{"formula": "C15 GdFe2", "xc": "r2SCAN0", "volume [Å³ per atom]": 18.3}
{"formula": "LiCu3TiS4", "sg": "P-43m", "xc": "r2SCAN+D4", "lattice constant a [Å]": 5.446, "experimental value": "a = 5.506 Å (single crystal, 293 K, single-crystal X-ray diffraction)"}
{"formula": "B2 ZrRu", "sg": "Pm-3m", "xc": "rVV10", "formation energy [eV per atom]": -0.66, "experimental value": "formation enthalpy -137 kJ/mol (calorimetry)"}
{"formula": "Ba5(BO3)3F", "sg": "Pnma", "case": "using the r²SCAN-relaxed structure", "xc": "HLE17", "computed least direct gap [eV]": 5.68, "experimental value": "optical gap 5.42 eV (orthorhombic, Sr5(BO3)3F type, single crystal, 80 K, optical absorption)"}
{"formula": "spinel cobalt chromite", "sg": "Fd-3m", "xc": "B3LYP", "spin moment of Co [μB]": 2.48, "spin moment of Cr [μB]": 2.46}
{"formula": "monoclinic trisodium hexafluoroaluminate", "xc": "DFT (r2SCAN)", "computed least direct gap [eV]": 8.12}
{"formula": "ThOSe", "sg": "P4/nmm", "xc": "rVV10", "volume [Å³ per atom]": 19.9, "experimental value": "volume 19.10 Å³/atom (diffraction)"}
{"formula": "Re2C", "sg": "P63/mmc", "xc": "DFT (PBEsol)", "isotropic shear modulus [GPa]": 283, "isotropic Young's modulus [GPa]": 697, "isotropic Poisson's ratio": 0.230, "elastic constant C11 [GPa]": 772, "elastic constant C12 [GPa]": 241, "elastic constant C13 [GPa]": 218}